Simulation summary

1. ScF3 in P6/mmm: HSE06 calculated bandgap 8.80 eV
2. InBr in Fm-3m: HSE06 calculated bandgap 1.59 eV; vs experimental value: InBr (Cmcm): band gap = 2.13 eV (single crystal, 2 K, wavelength-modulated absorption)
3. elpasolite Cs2NaScF6 in Fm-3m: r2SCAN+rVV10 calculated bandgap 7.69 eV
4. YBiNb2O8 in P2: HSE06 calculated bandgap 3.71 eV